## CuBC4N4 (P-43m), Br substituting for B, 1 in 4
r²SCAN+D3(BJ) results
net spin magnetization integrated over the cell: 2 μ_B
largest on-site spin moment: 1.017 μ_B

## HfPt4In (#11), neutral Ar in an interstitial position, 24-atom cell
SOGGA11 results
density of states N(E) averaged over approximately EF ± 0.4 eV: 0.310 states/eV per atom

## (110)-oriented Al2GeS surface (#122), 3.9 Å film
PET-OMat-S (machine-learned potential) results
surface energy per unit area: 0.5 J m⁻²

## Hf3Zr3PdSb2 (P31m)
hybrid DFT (HSE06) results
density of states N(E) averaged over approximately EF ± 0.4 eV: 0.470 states/eV per atom

## PtS4F (P-1), Br substituting for F, 1 in 4
HSE06+D3(BJ) results
computed maximum gap around the Fermi energy: 2.522 eV
computed highest occupied to lowest unoccupied eigenvalue gap: 2.522 eV

## (10-10)-oriented Mg3Ru2PtSn3 surface (#189), 6.5 Å film
DFT-PBEsol results
remark: doubtful
density of states N(E) averaged over approximately EF ± 0.2 eV: 0.651 states/eV per atom

## La2Pd4Ge3Si (#115), neutral La-site vacancy, 30-atom cell, from the pure elements
hybrid DFT (HSE06) results
remark: doubtful: it includes the strain energy of another functional's geometry
ΔEf: 4.8 eV

## PdNi3 (R-3m), (10-10) surface, 4.4 Å film
PET-OMat-S (machine-learned potential) results
surface energy per unit area: 1.9 J m⁻²

## 4H-gallium selenide, Pb atom occupying a Ga lattice site (site 2 of 4), 1 in 24
r²SCAN+D3(BJ) results
remark: doubtful
computed maximum gap around the Fermi energy: 0.461 eV
observed: GaSe (P63mc): band gap = 3.5 eV (film, 1 layer, 77 K, scanning tunnelling spectroscopy)

## MgLa4Zn (#123), neutral Zn-site vacancy, 24-atom cell, from the pure elements
DFT-PBEsol results
ΔEf: 1.2 eV

## In5P2As3 (F222), Sn substituting for As (site 2 of 2), 1 in 9
r²SCAN+D3(BJ) results
remark: doubtful: it includes the strain energy of another functional's geometry
substitution energy: 1.7 eV

## HfCo4Ge6 (#121), Sb atom occupying a Ge lattice site (site 1 of 2), 1 in 18
DFT-PBEsol results
substitution energy: 1.1 eV